Calculated properties

Ba2ZrTiO6 (P4/mmm), at 4 GPa by DFT (PBEsol) (remark: doubtful) -> hole effective mass m_h* harmonically averaged over directions 1.200 m_e
Ni2PCl (P-4m2), -0.8% equibiaxial strain in (110) by DFT (PBE) -> out-of-plane strain normal to (110) 1.372 %
CuI (copper monoiodide) (P3m1), -1% equibiaxial strain in (0001) by PBE+D3(BJ) -> hole effective mass m_h* harmonically averaged over directions 0.627 m_e, strain energy per atom 1.399 meV atom⁻¹, mean in-plane stress (negative in compression) -0.848 GPa [measured: unstrained CuI (γ, F-43m): hole mass = 1.4 m_e]
AgInPBr (I212121) by PBE+D3(BJ) -> theoretical electronic band gap 0.5 eV
AlB2N3 (Cm), +2.4% equibiaxial strain in (001) by GW (G₀W₀@PBE) -> theoretical direct gap E_g,dir 4.611 eV
Pb3TiZr2O9 (Cmmm) by MACE-MPA-0 (machine-learned potential) -> lowest Γ-point phonon frequency excluding acoustic modes (imaginary reported as negative) -136.8 cm⁻¹
Ta2Ni2Ga (P4/mbm) by DFT (PBE) -> formation energy per atom -0.2 eV per atom
MoCrSi2 (P21) by r2SCAN meta-GGA (remark: doubtful) -> maximum spin magnetic moment on a single atom 1.869 Bohr magnetons
Cr2PAs (P-6m2) by DFT-LDA -> total magnetic moment per atom 1.1 μB per atom
famatinite Cu3SbS4 (I-42m), -0.75% biaxial strain in the (001) plane by r2SCAN meta-GGA -> a 5.331 Å, lattice constant c 10.84 Å, density 4.749 g/cc, mean NN distance 2.303 Å, distance from sulfur to the closest atom in its first coordination shell 2.283 Å, maximum first-shell bond length around sulfur 2.434 Å [measured: unstrained Cu3SbS4 (I-42m): a = 5.38 Å (298 K); unstrained Cu3SbS4 (famatinite, I-42m): density = 4.52 g/cm³]
CuPt-ordered Ga2PAs, uniaxial [0001] strain of -1.5% by GFN1-xTB (tight binding) -> strain energy per atom 1.734 meV atom⁻¹, applied uniaxial stress (σ > 0 for tension) -1.607 GPa
rocksalt columbium carbide by r2SCAN meta-GGA -> electronic density of states near the Fermi level (within about 0.2 eV) 0.354 states/eV per atom, average Fermi velocity 8.446 10⁵ m/s
Pt2GeSi (Pmc21), uniaxial [100] strain of -1.6% by PET-MAD-S 1.6 (machine-learned potential) -> V/N 16 Å^3/atom
HfMoN (P3m1) by PET-OMAD-S (machine-learned potential) -> bulk modulus B_0 229 GPa
HfW3C2 (P63/mmc) by DFT (PBEsol) -> a 3.038 Å, lattice constant c 19.77 Å, density 15.84 g/cc, mean NN distance 2.274 Å, distance from hafnium to the closest atom in its first coordination shell 3.037 Å, maximum first-shell bond length around hafnium 3.038 Å
VRu (Pm-3m), on the lattice of VFe by r2SCAN meta-GGA -> electronic density of states near the Fermi level (within about 0.2 eV) 1.413 states/eV per atom, average Fermi velocity 3.315 10⁵ m/s
InAl4P2As3 (R3m), -1% uniaxial strain along [0001] by GFN1-xTB (tight binding) -> V/N 22 Å^3/atom
γ′-Fe4C, uniaxial [110] strain of +2.4% by DFT-LDA -> total magnetic moment per atom 1.6 μB per atom
MgSnBr6, atomically thin sheet by DFT (PBE) -> theoretical electronic band gap 2.1 eV
HgZnSe2 (P3m1) by Stillinger-Weber (force field) (remark: without LO-TO splitting) -> maximum zone-center phonon frequency (no LO-TO splitting) 321 cm⁻¹
Li2SrSnS4 (I-42m), uniaxial [100] strain of +2.4% by DFT (PBE) -> V/N 23 Å^3/atom [measured: unstrained Li2SrSnS4 (I-42m): volume = 21.94 Å³/atom (296 K, diffraction)]
In2GaAl2P5 (Cm), -3% equibiaxial strain in (001) by DFT (PBE) -> hole effective mass m_h* harmonically averaged over directions 0.256 m_e, strain energy per atom 17.07 meV atom⁻¹, mean in-plane stress (negative in compression) -4.080 GPa
Ga2AlPAs2 (P3m1), uniaxial [0001] strain of +2.4% by PW91 -> V/N 23 Å^3/atom
KCu2NbSe4 (Ama2), at 2 GPa by DFT (PBE) -> V/N 25 Å^3/atom [measured: KCu2NbSe4 (Ama2) at ambient pressure: volume = 25.42 Å³/atom (diffraction)]